The (010) face of CdP4 (cadmium tetraphosphide) (P21/c, no. 14) (5.1 Å thick film) was studied in DFT-PBEsol (remark: doubtful: the cells may differ in a second way, such as a distortion that only some of them made, so their differences needn't come from the stated change), where its surface energy equals 0.94 J/m2.
Within DFT-r2SCAN, P at the As position (site 1 of 2) in TiP-type zirconium monoarsenide (on 1 of 16 sublattice sites) is found to have a density of states within about 0.4 eV of the Fermi level of 0.332 states/eV per atom.
CsKGe2I6 (R3m, no. 160) was studied in DFT-r2SCAN, where its volume equals 44.5 Å³/atom.
A sheet of InGaTe2 (P63mc) (3 layers) was studied in PBE+D4 (remark: doubtful), where its electron affinity equals 4.16 eV.
Within DFT-PBE, a neutral Al-on-Zr antisite in Zr2AlC MAX phase (supercell size: 32 atoms, reference: pure elements) (remark: doubtful: it includes the strain energy of another functional's geometry) is found to have a formation energy of 1.96 eV.
Within optB88-vdW, the (010) surface of Pb4SnS3Te2 (I4mm) (12.5 Å film) is found to have an electron affinity of 3.48 eV.
Within vdW-DF-C09, Hf substituting for Zr in rock-salt ZrN (Fm-3m) (1 in 16) is found to have a density of states within about 0.4 eV of the Fermi level of 0.314 states/eV per atom.
Within DFT-PBE, HfZrTiN3 (Imm2, no. 44) is found to have a density of states within about 0.2 eV of the Fermi level of 0.396 states/eV per atom.
YB6 (yttrium hexaboride) (Pm-3m, no. 221) was studied in rSCAN, where its density of states within about 0.4 eV of the Fermi level equals 0.116 states/eV per atom.
Within r2SCAN+D3(BJ), the (100) face of stishovite (silicon dioxide) (P42/mnm, no. 136) (8.5 Å thick film) is found to have a calculated smallest direct gap of 5.344 eV. Experiment gives bulk SiO2 (P42/mnm) an optical gap of 8.75 eV (single crystal, 290 K, optical absorption threshold).
Within SCAN, the (001) face of Cd (cadmium metal) (Fm-3m, no. 225) (13.5 Å thick film) is found to have a work function of 4.35 eV. When Cd (hexagonal close packed, P63/mmc) is measured, the work function is 4.22 eV.
Within DFT-PBE, a (100)-oriented CoCuSi2 surface (Pmn21, no. 31) (12.0 Å thick film) is found to have a surface energy of 1.67 J/m2.
W2MoS5Se (Cm) was studied in PET-MAD-S 1.6+D3(BJ) (machine-learned potential), where its lowest optical phonon at the zone centre (negative if imaginary) equals 132.6 cm⁻¹.
SnSSe (Pmn21) was studied in GLLB-SC, where its calculated smallest direct gap equals 1.315 eV.
A neutral Al-on-Ga antisite (site 1 of 2) in InGa2AlSb4 (Pmm2, no. 25) (-2.25% biaxial strain in the (100) plane ({100} in the parent tetragonal cell), 32-atom supercell, referenced to the pure elements) was studied in PET-OMat-S (machine-learned potential), where its formation energy equals 0.00 eV.
P at the S position (next to 3 Ta) in MoTaS2Se2 (P3m1, no. 156) (on 1 of 8 sublattice sites) was studied in MACE-MPA-0 (machine-learned potential) (remark: doubtful: it includes the strain energy of another functional's geometry), where its substitution energy equals 1.49 eV.